DFT results

formula  symmetry  case  method  remark  volume [A^3/atom]  measured
SrAu2Ga2  Fddd  -  PET-OMat-S (machine-learned potential)  -  23.3  -
CaIrSiSn  Cmc21  at 2 GPa  HSE  -  20.4  -
Sr2RuCoO6  #12  -  SevenNet-0 (machine-learned potential)  -  12.5  -
Sn3ZnS4  #166  -  HSE  -  22.4  -
C18H10Te2  P21/c  -  vdW-DF3-opt2  -  11.2  -
MgZn6Te7  R3m  -  r²SCAN  -  29.3  -
IrBO3  #167  -  TM  -  9.3  -
La4GeAsSe2  #65  -  SevenNet-0 (machine-learned potential)  -  29.3  -
MgSrO4  C2/m  at 12 GPa  HSE  -  10.9  -
ScIn3AlN5  #44  +3% biaxial strain in the (001) plane  GAM  -  15.1  -
Pb2ZnWO6  I4/m  -  GGA-PBEsol  -  12.7  -
Cr3Zn3O8  #166  -  r²SCAN  -  10.4  -
Sc2Ti6N  #225  -3% uniaxial strain along [001]  r²SCAN  -  16.8  -
Na3LiGa4C4  P-6m2  -  GGA-PBEsol  -  14.6  -
Re4Fe2PtPd3  #99  -  PET-OMat-S (machine-learned potential)  -  14.5  -
Pt2Ni3Pb4  #156  -1.5% biaxial strain in the (0001) plane  r²SCAN  -  18.6  -
Ti5Pt3Ni2Ge5  C2  -  GGA-PBEsol  -  16.2  -
Hf8NiAu3  #123  -  GGA-PBEsol  -  19.1  -
PbZn4Te5  #139  -  SCAN  -  25.5  -
CoRu2Ni3Si6  #99  -  vdW-DF2  -  13.1  -
Zr4Pt4SnGeSi2  #6  -2.4% uniaxial strain along [001]  GGA-PBEsol  -  19.3  -
CBrN  I4mm  -  r²SCAN+D3(BJ)  doubtful  26.1  -
lithium persulfide  #194  +1.5% biaxial strain in the (0001) plane  PET-OMat-S (machine-learned potential)  -  16.8  -
C26H12F2N2O4  P21/c  -  r²SCAN+D3(BJ)  -  10.1  volume 10.64 Å³/atom (295 K, diffraction)